Simulation summary

Ga2BN2P (Imm2) by LDA -> calculated direct gap Eg,dir 1.322 eV
rhombohedral tungsten(IV) sulfide, ε_[1-100] = -1.2%, uniaxial by GFN1-xTB (tight binding) (remark: doubtful: it relaxed to a cell whose proportions differ from the given one's by over 8%) -> calculated direct gap Eg,dir 2.115 eV; vs experiment: unstrained WS2 (3R, R3m): smallest direct gap 2.06 eV (77 K, A exciton transition energy, exciton binding not added)
CsNaSeF6 (P312), +2% biaxial strain in the (0001) plane, other dimensions held by HSE06 -> calculated direct gap Eg,dir 5.806 eV
HfPb₂O₆ (P-31m, No. 162) by HSE06 -> calculated direct gap Eg,dir 2.586 eV
BaHN (I4mm) by PBEsol+D3(BJ) -> calculated direct gap Eg,dir 1.456 eV
Mg₂V₂O₇ (magnesium pyrovanadate) (C2/m, No. 12), ε_biax = -1.5% in the (100) plane by r2SCAN -> calculated direct gap Eg,dir 3.179 eV
Sr3PbS4 (P4/mmm) by HSE06 -> calculated direct gap Eg,dir 1.969 eV, directionally averaged hole effective mass (harmonic mean) 0.244 mₑ
orthorhombic tridymite (SiO2) (C2221), -1% uniaxial strain along [001] by r2SCAN -> calculated direct gap Eg,dir 6.348 eV; vs experiment: unstrained SiO2 (P42/mnm): optical gap 8.75 eV (single crystal, 290 K, optical absorption threshold)
KClF6 (R-3), +0.75% uniaxial strain along [11-20] by PBEsol -> calculated direct gap Eg,dir 3.367 eV
Zr₂GeSnO₈ (I-4, No. 82) by HSE06 -> calculated direct gap Eg,dir 5.451 eV
Ba₂AgCuTe₂F₂ (P-4m2, No. 115), 4 GPa by LDA -> calculated direct gap Eg,dir 1.066 eV
MgCdSe₂ (P-4m2, No. 115) by HSE06 -> calculated direct gap Eg,dir 2.329 eV
Sc₂Te₃ (scandium sesquitelluride) (C2/c, No. 15) by HSE06 -> calculated direct gap Eg,dir 0.981 eV
SbSeCl (P3m1, No. 156) by LDA -> calculated direct gap Eg,dir 0.650 eV
Cu₂InGaS₄ (I-4, No. 82), ε_[110] = -1.5%, uniaxial by HSE06 -> calculated direct gap Eg,dir 1.721 eV, ΔE vs. the undeformed cell 1.203 meV/atom, tension-positive uniaxial stress -1.284 GPa
BaAgAuS₂ (Cmme, No. 67) by HSE06 -> calculated direct gap Eg,dir 1.594 eV
PbHfO₃ (lead hafnium oxide) (R3m, No. 160) by HSE06 -> calculated direct gap Eg,dir 4.181 eV; vs experiment: PbHfO3 (perovskite, Pbam): band gap 3.4 eV (optical measurement)
Zr₂Te₃SeCl₄ (Cm, No. 8), sheared by +4.5% between the [100] and [010] axes by r2SCAN0 -> calculated direct gap Eg,dir 2.421 eV, ΔE vs. the undeformed cell 4.910 meV/atom, τ 1.159 GPa
Mg₂ZnN₂ (I4/mmm, No. 139), ε_biax = -2.4% in the (100) plane by HSE06 -> calculated direct gap Eg,dir 1.204 eV
K2BeGeTe4 (I-4), +3% biaxial strain in the (001) plane by LDA -> calculated direct gap Eg,dir 1.256 eV
MgAg₂GeS₄ (I-4, No. 82), using the MgAg₂SnS₄ cell parameters by DD-RSH-CAM -> calculated direct gap Eg,dir 2.738 eV
InGaTe3 (Cmc21), +1.5% uniaxial strain along [100] by r2SCAN+D3(BJ) -> calculated direct gap Eg,dir 0.903 eV
AuLiCuPSe₄ (I-4, No. 82) by SCAN0 -> calculated direct gap Eg,dir 2.390 eV
paraelectric barium aluminum oxide by B3LYP+SOC -> calculated direct gap Eg,dir 6.018 eV; vs experiment: BaAl2O4 (P63): optical gap 6.5 eV (roughly, at 10 K, by ultraviolet excitation spectroscopy, on a powder)
CsRb₂Ir₃O₆ (Cm, No. 8) by mBJ -> calculated direct gap Eg,dir 2.566 eV
NaY₂AgSe₄ (P2/m, No. 10), 1 GPa by TASK -> calculated direct gap Eg,dir 3.032 eV
GaPSe4 (P-42c), at 1 GPa by HSE06+D3 -> calculated direct gap Eg,dir 2.511 eV
Cs2YbCl4 (I4/mmm) by N12 (remark: 4f levels left out) -> calculated direct gap Eg,dir 5.519 eV
Mg₂SiS₄ (Fd-3m, No. 227) by r2SCAN+D3(BJ) -> calculated direct gap Eg,dir 1.765 eV
RaBaSe2 (R-3m) by HSE06 -> calculated direct gap Eg,dir 3.095 eV
NaLiAl2Se4 (I-4) by HSE06 -> calculated direct gap Eg,dir 3.921 eV
chalcopyrite silver aluminium diselenide (I-42d, No. 122) by TASK -> calculated direct gap Eg,dir 2.778 eV; vs experiment: band gap 2.55 eV (chalcopyrite)